Computed values

With DFT (PBEsol), we obtain for the (010) surface of PtPdSi2 (Pmc21) (6.0 Å film) a WF of 4.93 eV.
Calculations on a freestanding sheet of B2CTe (R3m, #160) (1-layer slab) with DFT-LDA (remark: doubtful) yield a WF of 3.08 eV.
Calculations on the (100) surface of Co3B (Pnma) (7.6 Å film) with r2SCAN meta-GGA yield a WF of 4.51 eV.
With r2SCAN+D3(BJ), we obtain for a freestanding sheet of vanadium disulfide (VS2) (P-3m1, #164) (N = 2 layers) a WF of 5.64 eV.
Calculations on the (001) surface of C54 TiGe2 (Fddd) (6.6 Å film) with revPBE yield a WF of 3.85 eV.
With PBE+D3(BJ), we obtain for a sheet of TaNb2Se6 (C2/m) (1 layer) a WF of 4.94 eV.
Calculations on a (110) slab of Al2CuRu (P4/mmm, #123) (6.4 Å thick) with DFT-LDA yield a WF of 4.97 eV.
With r2SCAN meta-GGA, we obtain for a (100) slab of Ni2ScSi2 (I4/mmm, #139) (7.6 Å thick) a WF of 4.51 eV.
Calculations on a (11-20) slab of RuMo (P-6m2, #187) (9.6 Å thick) with BLYP yield a WF of 3.98 eV.
Calculations on a (100) film of TiNiSi2 (about 8 Å thick (on the ordered crystal's own axes), with Nb for the outermost Ti) with DFT (PBE) yield a WF of 4.36 eV.
Calculations on a (001) slab of ordered Hf0.2Ti0.8N (I4/m, #87) (8.7 Å thick) with r2SCAN meta-GGA yield a WF of 2.56 eV.
Calculations on a (010) slab of NiPdSi2 (Pmc21, #26) (17.8 Å thick) with DFT (PBEsol) yield a WF of 4.38 eV.
Calculations on a (001)-oriented slab of tantalum carbide (TaC) (about 9 Å thick, with zirconium in place of the outermost tantalum) with DFT (PBE) yield a WF of 2.95 eV.
With DFT (PBE), we obtain for the (110) surface of B2 CoAl (Pm-3m) (12.1 Å film) a WF of 4.87 eV.
With DFT (PBE), we obtain for a (0001) slab of Ti3Se4 (P63/m, #176) (3.6 Å thick) a WF of 4.65 eV.
Calculations on a (100) slab of NiPtGeSi (Pmn21, #31) (7.0 Å thick) with DFT (PBE) yield a WF of 4.75 eV.
With r2SCAN meta-GGA, we obtain for a (001)-oriented slab of copper (Cu) (about 7 Å thick, with cobalt in place of the outermost copper) a WF of 4.48 eV.
Calculations on a neutral vacant palladium site (Va_Pd) in a sheet of Ta2PdSe5 (32 atoms per supercell) with HSE06 hybrid DFT (remark: doubtful: this k-mesh is coarse for a metal) yield a WF of 5.31 eV.
Calculations on a sheet of NbW3S8 (Cm) (1 layer) with DFT-LDA yield a WF of 5.96 eV.
Calculations on a (100) slab of InCuAg2 (I-4m2, #119) (4.0 Å thick) with PBE+D3(BJ) yield a WF of 4.14 eV.
With DFT (PBE), we obtain for lead replacing aluminum (Pb_Al) (next to 1 Al and 3 Te) in a sheet of ordered AlTe0.5Se0.5 (substituted fraction x = 1/18) (remark: doubtful) a WF of 4.10 eV.
Calculations on a (111) slab of indium (In) (Im-3m, #229) (4.3 Å thick) with DFT (PBE) yield a WF of 3.91 eV. Measurements on In (I4/mmm) find a work function of 4.12 eV.
Calculations on a (100) slab of NbSiAs (P4/nmm, #129) (13.9 Å thick) with DFT (PBE) yield a WF of 4.40 eV.
With r2SCAN meta-GGA, we obtain for tantalum replacing tungsten (Ta_W) in a sheet of MoWS3Te (Ta doping level: 16.7%) (remark: doubtful) a WF of 5.93 eV.
Calculations on a (11-20) slab of Ta2CN (P3m1, #156) (6.5 Å thick) with DFT-LDA yield a WF of 4.11 eV.
Calculations on the (110) surface of NbO (Pm-3m) (7.9 Å film) with DFT (PBE) yield a WF of 3.28 eV.
With DFT (PBE), we obtain for a (11-20)-oriented slab of niobium nitride (NbN) (about 8 Å thick, with tantalum in place of the outermost niobium) a WF of 4.16 eV.
Calculations on the (111) surface of NaTl-type LiZn (Fd-3m) (7.0 Å film) with DFT-LDA yield a WF of 2.96 eV.
With DFT (PBEsol), we obtain for a (10-10) slab of CuAuSb2 (P-3m1, #164) (7.4 Å thick) a WF of 4.28 eV.
Calculations on a (110) slab of NbTiC2 (P4/mmm, #123) (4.4 Å thick) with DFT (PBEsol) yield a WF of 3.67 eV.
Calculations on a (100) slab of TiWO4 (I-4m2, #119) (5.8 Å thick) with DFT-LDA yield a WF of 4.44 eV.
With DFT (PBE), we obtain for a (001) film of TiAl4 (about 10 Å thick ({310} on the underlying cubic axes), with Ni for the outermost Al) a WF of 4.60 eV.